Simulation summary

Formula; Space group; measured; Functional; Remark; Result
InBr3; C2/m; -; HSE06; -; calculated band gap 4.00 eV
tetragonal Mn2ZnO4; I4_1/amd; highest zone-centre phonon = 679 cm⁻¹ (tetragonal spinel, ceramic, 300 K, micro-Raman scattering); r2SCAN+D4; without LO-TO splitting; highest zone-center phonon frequency 670 cm⁻¹
PdIn; Pm-3m; -; PBE0; -; Debye temperature 246 K
cubic BN; -; a = 3.615 Å (cubic (fcc)); vdW-DF3-opt2; -; lattice constant a 3.616 Å
PbSiO3; P2/c; a = 11.195, b = 7.037 Å (single crystal, single-crystal X-ray diffraction, on the paper's own axes); revPBE; -; "lattice constant a 11.618 Å; lattice constant b 7.291 Å; lattice constant c 13.421 Å; cell angle β 119.65 degrees"
NdScO3; Pnma; NdScO3 (Pnma): refractive index = 2.15 (film, ellipsometry at 400 nm); r2SCAN; of the electrons alone, at long wavelengths; "refractive index 2.13; birefringence 0.0552"
beta-brass (CuZn); Pm-3m; a = 2.951 Å (CsCl type (B2)); PBE0; -; lattice constant a 2.959 Å
ErSi; Cmcm; a = 4.195, b = 10.353, c = 3.779 Å (diffraction, on the paper's own axes); vdW-DF2; -; "lattice constant a 4.308 Å; lattice constant b 10.599 Å; lattice constant c 3.872 Å"
tetragonal NdTe2; P4/nmm; volume = 29.30 Å³/atom (diffraction); HSEsol; -; volume 29.6 Å³ per atom
InSb-I; -; zone-centre TO phonon = 179 cm⁻¹ (cubic); r2SCAN+D4; -; TO phonon at Γ 176 cm⁻¹
hexagonal Ti3GeC2; P6_3/mmc; -; vdW-DF2; -; net magnetic moment 0.00 μB per atom
wurtzite InN; P6_3mc; bulk modulus = 139 GPa (wurtzite, X-ray); revPBE+D3; -; bulk modulus 127 GPa